When Zr<sub>6</sub>Ni<sub>2</sub>Sn in No. 71 is calculated with DFT-r2SCAN, the volume is 20.3 Å³/atom.
We ran DFT-r2SCAN on SrPbLu<sub>2</sub>O<sub>6</sub> in No. 146 and found that its volume is 14.4 Å³/atom.
We ran r2SCAN+rVV10 on Tl4SnTe3 in R-3m and found that its volume is 33.8 Å³/atom. In the lab, Tl4SnTe3 (I4/mcm) shows a volume of 31.84 Å³/atom (diffraction).
When CsRhO<sub>2</sub> in No. 194 is calculated with r2SCAN+rVV10, the volume is 14.6 Å³/atom.
When AgMnF4 in P21/c is calculated with DFT-PBE, the volume is 14.8 Å³/atom.
When UCoSi in No. 62 is calculated with DFT-r2SCAN, the volume is 16.5 Å³/atom.
When Cs<sub>2</sub>Te in No. 62 is calculated with DFT-PBE, the volume is 54.8 Å³/atom.
When NbV<sub>2</sub>O<sub>6</sub> in No. 31 is calculated with PBE+U, the volume is 11.0 Å³/atom.
We ran DFT-r2SCAN on FeNiBe<sub>2</sub>Si in No. 107 and found that its volume is 9.3 Å³/atom.
When TaRhP in No. 62 is calculated with DFT-r2SCAN, the volume is 14.1 Å³/atom.
When H<sub>2</sub>S<sub>3</sub>O<sub>4</sub>Cl<sub>8</sub> in No. 5 is calculated with r2SCAN+D4, the volume is 23.2 Å³/atom.
We ran DFT-r2SCAN on Na<sub>3</sub>NbO<sub>4</sub> in No. 4 and found that its volume is 14.5 Å³/atom. Experiment gives Na3NbO4 (C2/m) a volume of 12.25 Å³/atom (300 K, diffraction).
We ran r2SCAN+rVV10 on KSnBr<sub>5</sub> in No. 155 and found that its volume is 32.9 Å³/atom.
When BaNi<sub>5</sub>Ge<sub>3</sub> in No. 63 is calculated with DFT-r2SCAN, the volume is 15.5 Å³/atom.
When ZnNi<sub>3</sub>O<sub>4</sub> in No. 166 is calculated with DFT-r2SCAN, the volume is 9.2 Å³/atom.
When Rb<sub>3</sub>TlSi<sub>2</sub>F<sub>12</sub> in No. 115 is calculated with DFT-PBE, the volume is 18.0 Å³/atom.
We ran r2SCAN+rVV10 on RuIF5 in P-1 and found that its volume is 17.0 Å³/atom.
We ran DFT-PBE on Sc<sub>2</sub>NiPd in No. 225 and found that its volume is 17.1 Å³/atom.
When AcMgTl in No. 186 is calculated with DFT-PBE, the volume is 31.7 Å³/atom.
We ran DFT-PBEsol on Cs<sub>3</sub>CoS<sub>3</sub> in No. 12 and found that its volume is 32.1 Å³/atom.
When Li<sub>3</sub>Tc<sub>3</sub>Ir<sub>4</sub>Pd<sub>2</sub> in No. 187 is calculated with DFT-r2SCAN, the volume is 13.9 Å³/atom.
When Na<sub>2</sub>AgFeCl<sub>6</sub> in No. 14 is calculated with r2SCAN+U+rVV10, the volume is 21.7 Å³/atom.
When Ra<sub>2</sub>HgBr<sub>6</sub> in No. 225 is calculated with r2SCAN+rVV10, the volume is 32.4 Å³/atom.
We ran DFT-r2SCAN on RaOs<sub>2</sub>O<sub>6</sub> in No. 162 and found that its volume is 15.8 Å³/atom.